Within PBE, Sr2BiTaO6 (P4/mmm) is found to have an E_form of -2.3 eV atom⁻¹.

ordered SnS1.25Se0.75 (Cm) (-1.2% uniaxial strain along [010]) was studied in HSE06@PBE, where its calculated energy band gap equals 1.1 eV. Experimentally, unstrained SnS1.25Se0.75 (alloy, P-3m1) has an optical gap of 1.71 eV (300 K, piezoreflectance).

Ag5NiSn2 (Pmm2) was studied in PW91, where its electronic density of states near the Fermi level (within about 0.2 eV) equals 0.333 states/eV per atom.

CdGa2Bi2 (Cmmm) was studied in LDA (remark: doubtful: it includes the strain energy of another functional's geometry), where its E_form equals 0.2 eV atom⁻¹.

zincblende GaAs was studied in GW (G0W0 from PBE), where its calculated Eg^dir equals 0.964 eV. In experiments on it, the band gap is 1.43 eV (bulk).

Within PBEsol, t-HfO2 (+3% uniaxial strain along [001], other dimensions held) (remark: doubtful) is found to have a static k value of 135. Experimentally, unstrained HfO2 (phase not stated) has a static permittivity of 25 (bulk value).

Within r²SCAN, Ti5V3Si8 (Cmmm) is found to have an electronic density of states near the Fermi level (within about 0.4 eV) of 0.620 states/eV per atom.

Within PBE, Hf3ZrO8 (P-4m2) (+1.5% uniaxial strain along [100], other dimensions held) is found to have a calculated Eg^dir of 4.277 eV.

ZnTlGaO4 (R3m) (at 1.5 GPa) was studied in WC, where its me* equals 0.13 mₑ.

Within PBEsol, RhPtCuAl (F-43m) is found to have a mean atomic volume of 14 Å³ per atom.

Within PBEsol, WCrO6 (P4/mmm) (on the lattice of WMoO6) is found to have a net magnetization of 0.0 Bohr magnetons per atom.

Pb8C7Ge (P3m1) (at 4 GPa) was studied in LDA, where its electronic density of states near the Fermi level (within about 0.4 eV) equals 0.196 states/eV per atom.

Within r²SCAN, rhombohedral BiFeO3 (R3c) (+2.25% biaxial strain in the (0001) plane, other dimensions held) is found to have an avg. NN distance rNN of 2.020 Å, a minimum first-shell coordination distance d_min of Bi of 2.257 Å and a d_max from Bi to its first coordination shell of 2.591 Å.

Within PBE0@PBE, ordered LiTa0.5Nb0.5O3 (R-3) (-4.5% biaxial strain in the (11-20) plane) is found to have a calculated Eg^dir of 5.359 eV.

Within PBEsol, ordered PbHf0.5Ti0.5O3 (Fm-3m) (+2.4% uniaxial strain along [110]) is found to have a mean atomic volume of 13 Å³ per atom.

Bi2RuFeO6 (R3) (+1% biaxial strain in the (0001) plane) was studied in HSE06 (remark: doubtful), where its net magnetization equals 0.4 Bohr magnetons per atom.

Within LDA, ordered Hf0.25Ti0.75O2 (C222) (+0.75% uniaxial strain along [100]) is found to have a me* of 0.60 mₑ.

ordered MoSSe0.5Te0.5 (P3m1) (+2% uniaxial strain along [11-20], other dimensions held) was studied in PBE+D3(BJ), where its calculated energy band gap equals 0.2 eV.

Within PET-MAD-S 1.6 (machine-learned potential), BaPbW2O8 (I-4) (remark: without LO-TO splitting) is found to have a top zone-centre optical mode of 929 1/cm.

BaLa2Cu2O6 (I4/mmm) was studied in SevenNet-0 (machine-learned potential), where its mean atomic volume equals 14 Å³ per atom.

ordered ZrS1.5Se0.5 (P3m1) was studied in rev-vdW-DF2, where its mean atomic volume equals 24 Å³ per atom.

ordered Cd0.5Zn0.5Te (P3m1) (+0.75% uniaxial strain along [11-20]) was studied in PET-MAD-S 1.6 (machine-learned potential), where its strain energy equals 0.213 meV per atom and its longitudinal stress in uniaxial tension (+) or compression (−) equals 0.303 GPa.

AlB3N3P (Cm) (+3% biaxial strain in the (001) plane) was studied in PBEsol (remark: doubtful), where its me* equals 0.92 mₑ.

Within rev-vdW-DF2, HfPtSe4 (C2/m) (-0.5% biaxial strain in the (100) plane) is found to have a mean atomic volume of 23 Å³ per atom.